Calculated properties

Calculations on TiRuS3 (titanium ruthenium sulfide) (P-1, #2) with r2SCAN+rVV10 yield a density ρ of 4.87 g cm⁻³, an energy relative to competing phases of 27 meV atom⁻¹ and a cohesive energy (E_coh) of 5.31 eV per atom.

With r2SCAN, we obtain for Sc2B3N5 (P21, #4) (NM calculation) a volume per atom of 10.6 A^3/atom.

Calculations on Sr3Ti2VN6 (P21/m) (double counting: following, bands: r2scan, kelvin: 600) with r2SCAN+DMFT at 600 K yield a magnetic-ion PDOS normalized to the total DOS at the poorer DMFT gap edge (0 when the gap is absent or determined by a wide band) of 0.00 %.

Calculations on Pb7C2 (lead carbide) (P-1, #2) with r2SCAN yield a net spin moment of 0.00 μB/atom.

Calculations on intermetallic Y5Cu6 (Cmmm, #65) with r2SCAN yield a rigidity modulus of 15 GPa and a Young's modulus E of 43 GPa.

With r2SCAN, we obtain for intermetallic SrZn (Cmcm, #63) a calculated VBM–CBM gap of 0.00 eV.

Calculations on Bi3AsTe3 (P21/m) with r2SCAN+D4 yield a density ρ of 7.86 g cm⁻³.

With HSE06, we obtain for CmOI (Pmmn, #59) a calculated direct gap E_g^dir of 3.95 eV.

Calculations on BaIrTe3 (barium iridium telluride) (P21/c, #14) with r2SCAN yield a formation energy per atom of -0.98 eV per atom.

With r2SCAN+U+rVV10, we obtain for TiSnO2 (titanium tin oxide) (P21/m, #11) a net spin moment of 0.00 μB/atom.

With r2SCAN, we obtain for Cd2SnSiP4 (I-4, #82) a rigidity modulus of 36 GPa and a Young's modulus E of 93 GPa.

With PBEsol, we obtain for CrTiN2 (R-3m) a rigidity modulus of 190 GPa and a Young's modulus E of 469 GPa.

With HSE06, we obtain for Ge2SiO6 (C2) a net spin moment of 0.00 μB/atom.

Calculations on the (110) surface of Mn4PtAl2B4O12 (I-42m) with r2SCAN+U yield a specific surface energy of 1.06 J/m^2.

With HSE06, we obtain for MgVSiO4 (Cmcm) a calculated direct gap E_g^dir of 2.91 eV.

Calculations on C13Sb2H2Br6 (P-1, #2) with HSE06 yield a calculated VBM–CBM gap of 0.73 eV.

With HSE06, we obtain for Ag2GeS3 (Cmc21) a calculated direct gap E_g^dir of 1.80 eV. In the lab, it shows a smallest direct gap of 2.13 eV (powder, UV-vis diffuse reflectance).

With r2SCAN, we obtain for Re4IrC (rhenium iridium carbide) (Pmm2, #25) a bulk modulus B of 405 GPa.

Calculations on beta-krypton difluoride (P42/mnm, #136) with diffusion Monte Carlo on cohesion (with LDA's fixed nodes) yield a cohesive energy E_coh from diffusion quantum Monte Carlo of 0.450 eV per atom.

With DD-r2SCANH, we obtain for hollandite TiO2 (I4/m) a calculated VBM–CBM gap of 4.78 eV. Measurements on TiO2 (anatase, I41/amd) find a band gap of 3.3 eV (approximate value).

Calculations on Bi2GeS5 (P21/c, #14) with r2SCAN+rVV10 yield a formation energy per atom of -0.42 eV per atom.

With r2SCAN+U, we obtain for double perovskite CaMnTi2O6 (P42mc, #105) a formation energy per atom of -3.13 eV per atom.

Calculations on ullmannite-type IrSbSe (P213, #198) with G0W0 with spin-orbit coupling yield a calculated VBM–CBM gap of 1.64 eV.

Calculations on La3HfPt4PbBi3 (P-43m, #215) with r2SCAN yield a formation energy per atom of -1.04 eV per atom.

With r2SCAN+U, we obtain for SrFeSiO4 (Pnma, #62) (remark: the magnetic order is undecided) a maximum local moment m_max of 3.53 μB, a saturation magnetisation μ_0M_s of 0.00 T and a min(E_non-FM) − E_FM of -0.7 meV per magnetic atom.

Calculations on RuO3 (R-3c) with r2SCAN (remark: the magnetic order is undecided) yield a net spin moment of 0.00 μB/atom.

Calculations on Ba2InCrN4 (barium indium chromium nitride) (C2/m, #12) with r2SCAN yield a volume per atom of 18.1 A^3/atom.

Calculations on molybdenum pentoxide (Cccm, #66) with r2SCAN+U yield a maximum altermagnetic splitting ΔE_max of 1.03 eV, an average altermagnetic spin splitting of 0.312 eV and an E(lowest non-altermagnetic order) − E(lowest altermagnetic order) of 3.0 meV per magnetic atom.

With r2SCAN+U, by a search for non-collinear orders, we obtain for Cu15Fe3Sc16AlTiO38N (P3, #143) a net magnetisation with non-collinear spins allowed of 0.00 μB per formula unit.

With r2SCAN+rVV10, we obtain for YCoGaTe5 (yttrium cobalt gallium telluride) (C2/m, #12) (remark: the magnetic order is undecided) a net spin moment of 0.03 μB/atom.

With r2SCAN+rVV10, we obtain for MgNb2RuSe6 (magnesium niobium ruthenium selenide) (P63/mcm, #193) a net spin moment of 0.00 μB/atom.

Calculations on MoGe3P5 (P4/nmm, #129) with r2SCAN+rVV10 yield a net spin moment of 0.00 μB/atom.